{"compound": "monoclinic ZrIn₃Sc₂CuNa₄S₁₂", "space_group": "C2/m, no. 12", "method": "r2SCAN+rVV10", "bulk modulus B [GPa]": 57}
{"compound": "triclinic RhBeHg₂₂Mg₈Se₃₂", "space_group": "P1, no. 1", "method": "r2SCAN+rVV10", "enthalpy of formation [eV per atom]": -0.5}
{"compound": "orthorhombic SbAs₃S₄F₆", "space_group": "Pbcm, no. 57", "method": "HSE06", "calculated smallest direct gap [eV]": 3.48, "calculated band gap with SOC [eV]": 3.18}
{"compound": "hexagonal Zr₄TlTe₅", "space_group": "P6̄m2, no. 187", "method": "r2SCAN+rVV10, for its lowest face", "surface energy [J/m²]": 0.36, "work function [eV]": 3.32}
{"compound": "monoclinic Ta₁₅MnO₄₁", "space_group": "C2, no. 5", "method": "r2SCAN", "cell volume per atom [A^3/atom]": 14}
{"compound": "cubic SnPd₆Zr", "space_group": "Fm3̄m, no. 225", "system": "(110) face", "method": "r2SCAN", "surface energy σ [J/m²]": 1.7}
{"compound": "hexagonal HfN", "space_group": "P6₃/mmc, no. 194", "method": "PBEsol", "mass density [g cm⁻³]": 14.00, "decomposition energy (negative if stable) [meV atom⁻¹]": -67, "electronic DOS g(EF) [per eV per atom]": 0.12, "experiment": "HfN (cubic, Fm-3m): density 13.9 g/cm³"}
{"compound": "hexagonal Re₃B₄", "space_group": "P6₃/mmc, no. 194", "system": "(101̄1) face", "method": "r2SCAN", "surface energy σ [J/m²]": 3.2}
{"compound": "tetragonal LaI₂Cl", "space_group": "I4/m, no. 87", "system": "(110) face", "method": "r2SCAN+rVV10", "E_vac − E_VBM [eV]": 6.8}
{"compound": "trigonal Lu₃La₂Na", "space_group": "P3̄m1, no. 164", "method": "PBEsol", "bulk modulus B [GPa]": 30}
{"compound": "orthorhombic NiScGe", "space_group": "Pnma, no. 62", "method": "r2SCAN", "total magnetic moment per atom [Bohr magnetons per atom]": 0.0}
{"compound": "monoclinic Al₂InAs₃", "space_group": "Cc, no. 9", "system": "H interstitial", "method": "r2SCAN+rVV10", "E_bind (single H interstitial) [eV]": -1.91, "V(host + one H atom) − V(host) [Å³]": 13.1, "net spin moment change of the simulation cell after inserting one hydrogen atom [Bohr magnetons]": 0.00}
{"compound": "tetragonal BeZn₃Te₄", "space_group": "I4̄2m, no. 121", "method": "HSE06 with spin-orbit coupling", "Eg,dir − Eg (HSE06+SOC) [eV]": 0.03, "HSE06 energy gap without minus with spin-orbit interaction [eV]": 0.31}
{"compound": "orthorhombic Zr₂KSe₃S", "space_group": "Cmcm, no. 63", "method": "r2SCAN+rVV10", "remark": "with most of the surface rearranged", "⟨γ⟩_Wulff [J/m²]": 0.42, "surface area fraction of the dominant form on the equilibrium crystal shape [%]": 30, "Wulff shape flatness": 1.39, "crystal elongation from the Wulff construction": 1.2, "sphericity of the equilibrium crystal shape": 0.90, "formation energy at a particle size of 5 nm [eV per atom]": -1.499}
{"compound": "orthorhombic PdY", "space_group": "Pnma, no. 62", "method": "r2SCAN", "modulus of rigidity (G) [GPa]": 28, "Young modulus [GPa]": 76}
{"compound": "Li2GdSiN3", "space_group": "C2/m", "method": "r2SCAN", "enthalpy of formation [eV per atom]": -1.2}
{"compound": "YSAG (Al₃Sc₂Y₃O₁₂)", "method": "PBEsol ΔSCF, scaled to measurement", "estimated E_abs (Ce³⁺, lowest 4f→5d) [eV]": 2.76}
{"compound": "trigonal VAlO₄", "space_group": "P3₁21, no. 152", "method": "r2SCAN+U", "modulus of rigidity (G) [GPa]": 17, "Young modulus [GPa]": 36}
{"compound": "monoclinic RuCd₂Cl₆", "space_group": "C2/m, no. 12", "method": "HSE06", "calculated band-gap energy [eV]": 3.1}
{"compound": "rhombohedral LaIn₃B₄O₁₂", "space_group": "R32, no. 155", "method": "r2SCAN", "enthalpy of formation [eV per atom]": -2.5}
{"compound": "monoclinic AlCa₂LiAs₂Se", "space_group": "P2/m, no. 10", "system": "neutral Se vacancy", "method": "r2SCAN", "change in net spin moment caused by a single vacancy [Bohr magnetons]": 0.00}
{"compound": "K2Zr2SnO7", "space_group": "Pnma", "system": "(001) surface", "method": "r2SCAN", "surface energy σ [J/m²]": 0.7}
{"compound": "monoclinic NbRbO₃", "space_group": "P2/c, no. 13", "method": "r2SCAN", "modulus of rigidity (G) [GPa]": 12, "Young modulus [GPa]": 32}
{"compound": "BaAu2O4", "space_group": "Pnma", "method": "r2SCAN", "mass density [g cm⁻³]": 7.89, "decomposition energy (negative if stable) [meV atom⁻¹]": 139, "atomization energy per atom [eV per atom]": 3.97}
{"compound": "monoclinic NbFeO₄", "space_group": "C2/m, no. 12", "method": "r2SCAN+U", "enthalpy of formation [eV per atom]": -2.5}
{"compound": "monoclinic Nb₂TaAuO₈", "space_group": "C2/c, no. 15", "method": "r2SCAN", "total magnetic moment per atom [Bohr magnetons per atom]": 0.0}
{"compound": "tetragonal Sr₃P₂O", "space_group": "P4/mbm, no. 127", "method": "r2SCAN+rVV10", "enthalpy of formation [eV per atom]": -1.8}
{"compound": "rhombohedral AlSi₄C₄N", "space_group": "R3m, no. 160", "method": "r2SCAN+rVV10", "modulus of rigidity (G) [GPa]": 181, "Young modulus [GPa]": 429}
{"compound": "rhombohedral Be₆KI₁₃", "space_group": "R3̄, no. 148", "method": "HSE06", "calculated band-gap energy [eV]": 3.7}
{"compound": "monoclinic Ga₂In₈GdRbTe₁₂", "space_group": "C2, no. 5", "method": "r2SCAN+rVV10", "mass density [g cm⁻³]": 5.97, "decomposition energy (negative if stable) [meV atom⁻¹]": 99, "atomization energy per atom [eV per atom]": 3.12}
{"compound": "hexagonal Ag₃₅Sr", "space_group": "P6̄m2, no. 187", "system": "(101̄0) face", "method": "r2SCAN", "surface energy σ [J/m²]": 0.8}
{"compound": "orthorhombic AgSm₂CsSe₄", "space_group": "Cmcm, no. 63", "method": "r2SCAN", "remark": "4f moments left out", "total magnetic moment per atom [Bohr magnetons per atom]": 0.0}